First-principles data

revPBE gives Ag2TaNbO6 (space group Amm2) an enthalpy of formation of -1.8 eV atom⁻¹.
Experimentally, unstrained TiN (Fm-3m) has a volume of 9.51 Å³/atom (diffraction). PET-OMAD-S (machine-learned potential) gives TiN (ε_[110] = -0.75%, uniaxial) a volume of 9 A^3/atom.